Simulation summary

According to SCAN, the (110) surface of rutile TiO2 [P42/mnm] (9.8 Å film) (remark: doubtful: it includes the strain energy of another functional's geometry) has a surface energy per unit area of 1.02 J/m^2. When TiO2 (rutile, P42/mnm) is measured, the mean surface energy is 2.2 J/m² (calorimetry).

According to HSE06, the (001) surface of NbRhPt3 [Cmcm] (7.7 Å film) has a calculated bandgap energy of 0.00 eV.

At the vdW-DF-C09 level, neutral Cu at an interstitial site (Cu_i) in SrAs2S4 [P1] (35-atom supercell, elemental reference states) (remark: doubtful: it includes the strain energy of another functional's geometry) shows a formation enthalpy of 0.27 eV.

At the rMS-RPBEl level, MnCuO2 [I4122] (remark: doubtful: it includes the strain energy of another functional's geometry) shows an alloy formation enthalpy from the P42/mmc parent compounds CuO and MnO of -86.53 meV per atom.

According to r²SCAN+D3(BJ), a neutral vacant Tl site (Va_Tl) in RbTlS [C2/m] (supercell size: 36 atoms) has a calculated largest eigenvalue gap in the neighborhood of the Fermi level of 1.684 eV and a calculated energy of the lowest unoccupied state relative to the highest occupied state of 0.000 eV.

According to PBEsol, the (10-10) surface of C14 HfFe2 [P63/mmc] (12.6 Å film) has a net magnetic moment μ of 0.93 Bohr magnetons per atom.

According to LDA, a (010)-oriented Al3PAs2 surface [Imm2] (17.9 Å thick) has an electron affinity (EA) of 4.64 eV.

According to PET-OMat-S (machine-learned potential), the (0001) surface of NiSn3 [P63/m] (5.9 Å film) has a surface energy per unit area of 0.34 J/m^2.

At the PBEsol level, TaSiP [P4/nmm] shows an incompressibility of 190 GPa.

According to r2SCAN, a neutral Zn-on-As antisite defect (Zn_As) in zinc diarsenide [I4122] (supercell size: 24 atoms) has an average outward breathing displacement of the defect's nearest neighbours of 0.182 angstrom and a greatest distance moved by any host atom of 0.326 angstrom.

At the WC level, a (100)-oriented ZrCoGe surface [P4/nmm] (9.5 Å thick) shows an electron work function of 3.54 eV.

At the LDA level, a (101)-oriented Ti5GeSb2 surface [I4/mcm] (4.6 Å thick) (remark: doubtful: it includes the strain energy of another functional's geometry) shows a surface energy per unit area of 1.63 J/m^2.

According to M06-SX, a neutral O vacancy (site 1 of 3) in K2SrTa2O7 [I4/mmm] (24-atom cell) has a calculated largest eigenvalue gap in the neighborhood of the Fermi level of 3.546 eV and a calculated energy of the lowest unoccupied state relative to the highest occupied state of 0.000 eV. As measured, undoped K2SrTa2O7 (I4/mmm) has a band gap of 3.8 eV (powder, diffuse reflectance).

At the mBEEF level, a (010)-oriented zinc tin trioxide surface [Pnc2] (15.6 Å thick) shows an electron affinity (EA) of 4.84 eV.

At the HSE06 level, a (001)-oriented beta-bismuth iron oxide surface [Pnma] (8.1 Å thick) (remark: not the ground state; doubtful) shows an electron affinity (EA) of 3.65 eV.

According to HSE06+D3, a 2D form of scandium thiophosphate [P-1] (2-layer) has a valence band maximum below the vacuum level of 7.13 eV.

According to LDA, the (11-20) surface of TiAuAl [P63/mmc] (8.8 Å film) has an electron work function of 4.81 eV.

At the r2SCAN level, a neutral Mo-on-S antisite (site 2 of 3) in Mo3VS6Se2 [P-6m2] (36-atom cell, from the pure elements) (remark: doubtful: it includes the strain energy of another functional's geometry) shows a formation enthalpy of 4.92 eV.

At the PBEsol level, HfPo [Fm-3m] shows a volume per atom of 26.3 Å3/atom. When HfPo (P63/mmc) is measured, the volume is 23.95 Å³/atom (diffraction).

According to SOGGA, a neutral vacant Ir site (Va_Ir) in TiIrCoAl [P4mm] (supercell size: 32 atoms) has a DOS within ~0.4 eV of EF of 0.608 states/eV per atom.

According to PBEsol, a (101)-oriented Ba4SnP surface [P4/mmm] (4.6 Å thick) has a surface energy per unit area of 0.38 J/m^2.

At the r2SCAN level, a bismuth substitutional on aluminum (site 4 of 4) in kyanite (Al2SiO5) [P-1, #2] (substituted fraction x = 1/8) (remark: doubtful: the cell isn't fully relaxed) shows a ΔE_sub of 7.86 eV.

According to r2SCAN, a (010)-oriented InGaAl3Sb5 surface [Imm2] (4.4 Å thick) has a calculated min. direct gap of 1.315 eV.

At the PBEsol level, WPt3Cu2 [P4/mmm] shows a formation enthalpy of -0.22 eV per atom.

At the HSE06 level, the (11-20) surface of CsNiBr3 [P63/mmc] (11.1 Å film) shows a calculated bandgap energy of 2.97 eV.

At the HSE06 level, TiSiSb [P4/nmm] (remark: doubtful: it includes the strain energy of another functional's geometry) shows a formation enthalpy of -0.52 eV per atom.

According to PBEsol, a (110)-oriented Al2SbBi surface [I-42d] (17.7 Å thick) has an electron affinity (EA) of 4.12 eV.

At the PBEsol level, neutral H at an interstitial site (H_i) in trisilver phosphate [R3c] (supercell size: 32 atoms) shows a greatest distance moved by any host atom of 0.951 angstrom.

According to LDA, a (100)-oriented Ag3AsSe4 surface [Pmn21] (15.9 Å thick) has a calculated min. direct gap of 0.491 eV.

According to r²SCAN+SOC, a (10-11)-oriented Ba4Zn2In surface [R-3m] (14.6 Å thick) has a DOS within ~0.2 eV of EF of 0.916 states/eV per atom.

According to MACE-MPA-0 (machine-learned potential), La2AsSb [P63/mmc] has a formation enthalpy of -1.35 eV per atom.

According to PBEsol+D3(BJ)-ATM, substitutional Hf on the Pu site (Hf_Pu) in PuAl2 [Fd-3m] (substitution level 1/16) has a ΔE_sub of 0.09 eV.